First-principles data

Experiment gives C2H3N (Cmc21) at ambient pressure a volume of 10.74 Å³/atom (206 K, diffraction). At the HSE06+D3 level, beta-acetonitrile (C2H3N) (at 6 GPa) shows a cell volume per atom of 7.7 Å3/atom.
At the r2SCAN meta-GGA level, ZrNbV2Ge2 [P4mm] shows a cell volume per atom of 16.1 Å3/atom.
According to DFT (PBEsol), RhCo5Ir3 [Imm2] (remark: doubtful) has a cell volume per atom of 11.9 Å3/atom.
At the DFT (PBEsol) level, Eu2H3F [P-3m1] shows a cell volume per atom of 12.2 Å3/atom.
According to PET-OMat-S (machine-learned potential), KCuPS4 [I-4] has a cell volume per atom of 25.9 Å3/atom.
At the PET-OMAD-S (machine-learned potential) level, Ti6NbAl5 [Cmmm] shows a cell volume per atom of 16.0 Å3/atom.
At the rev-vdW-DF2 level, LiHTe [Pmc21] (+2.25% biaxial strain in the (100) plane) shows a cell volume per atom of 23.4 Å3/atom.
According to MACE-MPA-0 (machine-learned potential), CuHg2GaSe3S [Cc] has a cell volume per atom of 25.6 Å3/atom.
According to PET-OMat-S (machine-learned potential), In4Al2Sb3As3 [P-4m2] (-1.2% biaxial strain in the (001) plane) has a cell volume per atom of 30.4 Å3/atom.
According to r2SCAN meta-GGA, Zr3Co2Ga3 [P-62m] has a cell volume per atom of 16.6 Å3/atom.
At the DFT (PBEsol) level, Al3BiTe2 [I4/mmm] shows a cell volume per atom of 24.6 Å3/atom.
At the DFT (PBEsol) level, TiCoCu [I4mm] (at 7.5 GPa) shows a cell volume per atom of 11.8 Å3/atom.
At the DFT (PBEsol) level, BaSeBr [Immm] shows a cell volume per atom of 35.5 Å3/atom.
At the HSE06 hybrid DFT level, Ga4AlAs2Sb3 [Imm2] (-1% biaxial strain in the (100) plane) shows a cell volume per atom of 26.0 Å3/atom.
At the r2SCAN meta-GGA level, Zr2S [P63/mmc] (at 10 GPa) shows a cell volume per atom of 19.0 Å3/atom.
At the MACE-MPA-0 (machine-learned potential) level, TiCuSiP [P4/nmm] shows a cell volume per atom of 13.6 Å3/atom.